Simulation summary

formula  symmetry  case  functional  remark  result  measured
NbCo₂Pb  Fm3̄m  on the lattice of NbCo2Sn  DFT (PBEsol)  -  density of states within about 0.2 eV of the Fermi level 1.226 states/eV per atom; mean Fermi velocity 1.563 10⁵ m/s; spin polarisation near the Fermi level -63.51 %; largest spin moment on one atom 0.720 μB  -
ordered In₀.₅Al₁.₅NP  P3m1  -  DFT (r2SCAN)  -  density of states within about 0.2 eV of the Fermi level 0.076 states/eV per atom  -
PdCuAsO  P4/nmm  -0.75% biaxial strain in the (001) plane  DFT (PBEsol)  -  density of states within about 0.2 eV of the Fermi level 0.516 states/eV per atom; energy relative to the unstrained cell 1.341 meV/atom; mean in-plane stress, positive in tension -1.480 GPa  -
V₂Al  I4/mmm  -  DFT (r2SCAN)  -  density of states within about 0.2 eV of the Fermi level 0.831 states/eV per atom; mean Fermi velocity 3.020 10⁵ m/s; shear modulus (Hill average) 98.03 GPa; Young's modulus (Hill average) 244.4 GPa; elastic constant C11 254.1 GPa; elastic constant C12 141.2 GPa  -
MnSn  C2/m  -  AM05  -  density of states within about 0.2 eV of the Fermi level 0.869 states/eV per atom; spin polarisation near the Fermi level -42.01 %; largest spin moment on one atom 3.101 μB  -
PdHF₆  C2/m  -1.5% biaxial strain in the (001) plane  rev-vdW-DF2  doubtful: the average over energy may be far from the value at the Fermi level itself, and can even change the other way  density of states within about 0.2 eV of the Fermi level 0.774 states/eV per atom  -
Lu₄CuIn₃  P4/mmm  -  SG4  -  density of states within about 0.2 eV of the Fermi level 0.681 states/eV per atom  -
mitrofanovite Pt3Te4  R-3m  -  r2SCAN+rVV10  -  density of states within about 0.2 eV of the Fermi level 0.308 states/eV per atom  -
Zr₃Ti₃GaBi₂  P6̄2m  +2.4% biaxial strain in the (0001) plane, other dimensions held  DFT (r2SCAN)  -  density of states within about 0.2 eV of the Fermi level 0.309 states/eV per atom; energy relative to the unstrained cell 17.93 meV/atom; mean in-plane stress, positive in tension 5.696 GPa  -
ordered Sr₀.₅Ca₀.₅MgAg₂  Pmm2  +2.4% biaxial strain in the (010) plane, other dimensions held  DFT (PBEsol)  -  density of states within about 0.2 eV of the Fermi level 0.462 states/eV per atom; energy relative to the unstrained cell 7.094 meV/atom; mean in-plane stress, positive in tension 1.958 GPa  -
SrRuSn₃  I4mm  -  DFT (PBEsol)  -  density of states within about 0.2 eV of the Fermi level 0.707 states/eV per atom  -
TiWV₂C₄  C2/m  -  DFT (PBEsol)  -  density of states within about 0.2 eV of the Fermi level 0.439 states/eV per atom; shear modulus (Hill average) 227.7 GPa; Young's modulus (Hill average) 554.6 GPa; Poisson's ratio (Hill average) 0.218; longitudinal speed of sound in a polycrystal 8.644 km/s; transverse speed of sound in a polycrystal 5.192 km/s  -
Na₂Hg₂CaBi₂  R3̄m  +1% biaxial strain in the (0001) plane  hybrid DFT (HSE06)  -  density of states within about 0.2 eV of the Fermi level 0.289 states/eV per atom; energy relative to the unstrained cell 1.304 meV/atom; mean in-plane stress, positive in tension 0.677 GPa  -
Hf₂CSe MAX phase  -  +2.4% biaxial strain in the (0001) plane, other dimensions held  MGGAC  -  density of states within about 0.2 eV of the Fermi level 0.176 states/eV per atom  -
Ag₂InSbSe₄  I4̄m2  +1% biaxial strain in the (001) plane  DFT (PBEsol)  -  density of states within about 0.2 eV of the Fermi level 0.273 states/eV per atom; energy relative to the unstrained cell 1.995 meV/atom; mean in-plane stress, positive in tension 1.459 GPa  -
β-MnO2  P42/mnm  +1.5% biaxial strain in the (001) plane, other dimensions held  DFT-LDA  -  density of states within about 0.2 eV of the Fermi level 0.261 states/eV per atom; largest spin moment on one atom 2.637 μB  unstrained MnO2 (rutile, P42/mnm): ordered moment = 2.34 μB (for Mn, neutron scattering)